First-principles data

r2SCAN meta-GGA run on Zn2CaN2 (P-3m1, no. 164) finished: net magnetization = 0.00 Bohr magnetons per atom
DFT (PBE) run on scheelite-type NaIO4 (I4_1/a, no. 88) finished: mean atomic volume = 15.1 Å³ per atom [measured: volume = 14.18 Å³/atom (diffraction)]
r2SCAN meta-GGA run on Mn2IrIn (P4/mmm) finished: calculated band gap = 0.00 eV
r2SCAN meta-GGA run on MnNi6AlH2 (Fm-3m) finished: net magnetization = 0.53 Bohr magnetons per atom
r2SCAN meta-GGA run on LuLi3F6 (P-31c, no. 163) finished: net magnetization = 0.00 Bohr magnetons per atom
r²SCAN+U+rVV10 run on Mn3Rb4Br12 (R-3m, no. 166) finished: mean atomic volume = 30.6 Å³ per atom
r2SCAN meta-GGA run on VMnCu2S4 (Pm, no. 6) finished: mean atomic volume = 16.6 Å³ per atom
r²SCAN+D4 run on Li2(H2PO4)2·H2O (P1, no. 1) finished: calculated density = 2.03 g/cm3, energy relative to the most stable decomposition products = 42 meV atom⁻¹
r²SCAN+rVV10 run on TaFeNi2O6 (R3, no. 146) finished: largest site-resolved magnetic moment = 3.81 Bohr magnetons, magnetization = 0.00 T, min(E_non-FM) − E_FM = -52 meV per magnetic atom
r2SCAN meta-GGA run on TlSbSe2 (P-1, no. 2) finished: mean atomic volume = 29.8 Å³ per atom [measured: TlSbSe2 (Cmmm): volume = 28.21 Å³/atom (diffraction)]
HSE06 hybrid DFT run on θ-Al2O3 (C2/m) finished: calculated direct gap E_g^dir = 6.89 eV [measured: Al2O3 (sapphire, R-3c): band gap = 8.86 eV (perpendicular orientation)]
DFT (PBE) run on NpPd2 (Fd-3m) finished: calculated density = 13.23 g/cm3, cohesive energy of the solid = 4.53 eV/atom, DOS at the Fermi level = 2.587 per eV per atom
r2SCAN meta-GGA run on GaLiGe (F-43m, no. 216) finished: calculated band gap = 0.09 eV
HSE06 hybrid DFT run on TaAuBr8 (P-1, no. 2) finished: calculated band gap = 2.19 eV
HSE06 hybrid DFT run on NaLa2TaO6 (I4/m) finished: calculated band gap = 4.88 eV
r2SCAN meta-GGA run on YYbAs (I4/mmm, no. 139) finished: enthalpy of formation = -1.04 eV/atom